Calculations on tetragonal Nb4 Ni1 Pd3 Ta4 [I4mm] (P = 1.5 GPa) with PET-OMAD-S (machine-learned potential) yield a cell volume per atom of 16.2 A^3/atom. With HSE06+D3(BJ), we obtain for triclinic S5 Sn1 Te1 Zr2 [P1] a calculated smallest valence-to-conduction band gap at the same k-point of 1.407 eV. With HSE03, we obtain for Ga3P2Sb [I-4m2] (+2.4% biaxial strain in the (001) plane) a calculated smallest valence-to-conduction band gap at the same k-point of 0.963 eV. As measured, Ga3P2Sb (alloy, F-43m) has a band gap of 1.65 eV (film). Calculations on AlB4N5 [I-4m2] (-1.5% biaxial strain in the (001) plane) with HSE06 yield a calculated electronic band gap of 4.55 eV. Calculations on tetragonal ordered Ba0.8Sr0.2O [I4/m] with PBEsol yield a formation energy per atom of -2.63 eV per atom. With HSE06, we obtain for tetragonal Ag1 In1 La1 Sr1 [P4mm] (cell parameters taken from SrMgLaIn) (remark: doubtful) an avg. Fermi velocity v_F of 3.470 10⁵ m/s. With mTASK, we obtain for rhombohedral ordered In0.6Al0.4P0.2As0.8 [R3m] a calculated smallest valence-to-conduction band gap at the same k-point of 1.711 eV. Calculations on MgLaY [I4mm] (+3.38% shear strain between [110] and [001]) with PBEsol (remark: without LO-TO splitting) yield a maximum zone-center phonon frequency (no LO-TO splitting) of 227 cm-1. Calculations on monoclinic Au4 Ga4 La1 Sc2 Y1 [C2/m] with PBEsol yield a DOS within ~0.4 eV of E_F of 0.546 states/eV per atom. Calculations on cubic ordered Y3Al0.5Ga0.5N [Fm-3m] (shear strain of +6.75% between the [110] and [001] directions) with HISS yield a lowest zone-center optical phonon frequency (negative if imaginary) of 43.29 cm-1. Calculations on Ta6NiPt3 [Amm2] with PBEsol+DMFT yield a maximum long-time d-shell magnetic moment in the paramagnetic phase of 0.068 μ_B, a largest instantaneous d-shell moment m_inst of 1.033 μ_B and a m*/m_band of 1.042. Calculations on V2NSb [P63/mmc] (on the lattice of V2NAs) with r2SCAN yield an average nearest-neighbor distance ⟨d_NN⟩ of 2.148 Å and a mean distance d_avg of the 6 nearest atoms from the Sb site of 2.635 Å.